Calculated properties

Crystal & Space group & Case & Theory & Remark & Result & measured \\
\hline
Au$_{7}$PdCu & #149 & - & DFT (LDA) & - & calculated band gap 0.00 eV & - \\
barium indium oxide & #14 & - & DFT (PBEsol) & - & electron effective mass 0.41 mₑ & - \\
In$_{5}$RuY & #123 & - & HISS+SOC & - & calculated band gap 0.00 eV & - \\
Sc2AlN & P63/mmc & - & HSE12s & without LO-TO splitting & highest phonon wavenumber at q = 0 (without LO–TO splitting) 479 1/cm & - \\
CdZnRb$_{2}$OSe$_{2}$ & #8 & - & DFT (r2SCAN) & - & average distance from Cd to the nearest atom 2.120 Å; average distance from Zn to the nearest atom 1.879 Å & - \\
ZnMg$_{3}$STe$_{3}$ & #160 & - & DFT (PBEsol) & - & θ$_{D}$ from elastic constants 211.2 K & - \\
zinc-blende manganous oxide & - & - & DFT (LDA) & - & D(E) averaged from about 0.4 eV below to about 0.4 eV above E$_{F}$ 0.957 states/eV per atom; spin polarization near the Fermi level 33.73 %; highest spin magnetic moment among all atomic sites 3.534 μB & MnO (rock-salt, Fm-3m): ordered moment 4.7 μB (for Mn) \\
Bi$_{4}$P$_{2}$Se$_{3}$S & #8 & - & PET-OMAD-S (machine-learned potential) & - & formation energy -0.21 eV/atom & - \\
RbScSe2 & R-3m & - & PET-OMAD-S (machine-learned potential) & - & bulk modulus B$_{0}$ 42 GPa & - \\
Zn$_{2}$PtZr & #63 & - & DFT (PBEsol) & - & formation energy -0.65 eV/atom & - \\
BN & F-43m & +2.4% uniaxial strain along [111] & SCAN & - & E$_{strained}$ − E$_{unstrained}$ 9.928 meV atom⁻¹; σ (uniaxial, tension positive) 22.34 GPa & - \\
chalcopyrite CuGaTe2 & I-42d & - & PET-OMAD-S (machine-learned potential) & - & V/N 26.9 Å³ per atom & - \\
Cd$_{3}$Ir$_{2}$Fe & #123 & - & hybrid DFT (HSE06) & not the ground state & D(E) averaged from about 0.2 eV below to about 0.2 eV above E$_{F}$ 0.212 states/eV per atom; spin polarization near the Fermi level 7.90 %; highest spin magnetic moment among all atomic sites 3.401 μB & - \\
K$_{2}$CsPO$_{4}$ & #121 & P = 5 GPa & DFT (PBEsol) & without LO-TO splitting & highest phonon wavenumber at q = 0 (without LO–TO splitting) 997 1/cm & - \\
PbSiO$_{4}$ & #82 & - & DFT (PBEsol) & - & calculated E$_{g}$ (direct) 2.313 eV & - \\
NiLiBr$_{4}$ & #82 & - & hybrid DFT (HSE06) & - & calculated band gap 2.19 eV & - \\
MgSc$_{2}$Se$_{4}$ & #160 & - & DD-PBE0 & - & calculated E$_{g}$ (direct) 2.399 eV & MgSc2Se4 (Fd-3m): band gap 2.3 eV (powder, optical absorption) \\
PdRuSc$_{2}$ & #123 & - & hybrid DFT (HSE06) & - & lowest ω$_{opt}$(Γ) (< 0 if imaginary) 131.4 1/cm & - \\
Co$_{4}$S$_{3}$OCl$_{4}$ & #156 & - & hybrid DFT (HSE06) & doubtful: it includes the strain energy of another functional's geometry & formation energy -0.66 eV/atom & - \\
Al$_{2}$Ga$_{4}$P$_{3}$As$_{3}$ & #115 & - & evGW@r²SCAN & - & calculated E$_{g}$ (direct) 2.268 eV & - \\
SnMgBr$_{6}$ & #148 & (0001) in-plane biaxial strain of -3% & evGW@r²SCAN & - & calculated band gap 3.51 eV & - \\
Cs2TaOBr4Cl & I4mm & - & DFT (PBEsol) & - & ω$_{max}$(Γ) of the simulation cell 909.6 1/cm; enthalpy of mixing ΔH$_{mix}$ from the I4mm end members Cs$_{2}$TaOCl$_{5}$ and Cs$_{2}$TaOBr$_{5}$ 6.954 meV atom⁻¹ & - \\
CuRhIr$_{2}$ & #99 & - & DFT (PBEsol) & - & θ$_{D}$ from elastic constants 424.2 K & - \\
LaIrSb2 & P4/nmm & - & DFT (LDA) & - & calculated band gap 0.00 eV & - \\
sodium lithium sulfate & #82 & - & DFT (PBEsol) & - & polycrystalline shear modulus in the Voigt-Reuss-Hill approximation 13.22 GPa; Young's modulus (Voigt–Reuss–Hill average) 35.47 GPa; elastic constant C$_{11}$ 57.91 GPa; elastic constant C$_{12}$ 26.91 GPa; elastic constant C$_{13}$ 30.64 GPa & - \\
ZrHf$_{4}$S$_{9}$Te & #156 & under uniaxial strain of +1.5% in the [11-20] direction & r²SCAN+D3(BJ) & - & length of lattice vector a 3.672 Å; c-axis lattice parameter 29.81 Å; mass per unit volume 5.776 g cm⁻³; average nearest-neighbor distance ⟨d$_{NN}$⟩ 2.563 Å; shortest Te–neighbor distance in the first coordination shell 2.859 Å; longest Te–neighbour distance in the first coordination sphere 2.873 Å & - \\
ScAgFr$_{2}$Br$_{2}$Cl$_{4}$ & #139 & - & DFT (LDA) & - & calculated E$_{g}$ (direct) 2.964 eV & - \\
Al$_{2}$RuHf & #216 & keeping the TiRuAl$_{2}$ lattice & DFT (LDA) & - & calculated E$_{g}$ (direct) 0.274 eV & - \\
MgIn2GeN4 & I-42m & -1% biaxial strain in the (100) plane & hybrid DFT (HSE06) & - & calculated E$_{g}$ (direct) 1.998 eV; E$_{strained}$ − E$_{unstrained}$ 1.712 meV atom⁻¹; average in-plane stress (σ$_{xx}$ + σ$_{yy}$)/2 (tensile > 0) -2.054 GPa & - \\
ZrOsIrAl & F-43m & - & DFT (PBEsol) & - & bulk modulus B$_{0}$ 236 GPa & - \\
AlSc$_{2}$YN$_{4}$ & #166 & (10-10) in-plane biaxial strain of +0.8% & r²SCAN+D3(BJ)-ATM & - & V/N 11.4 Å³ per atom & - \\
C54 titanium digermanide & - & - & vdW-DF2 & - & D(E) averaged from about 0.2 eV below to about 0.2 eV above E$_{F}$ 0.443 states/eV per atom & - \\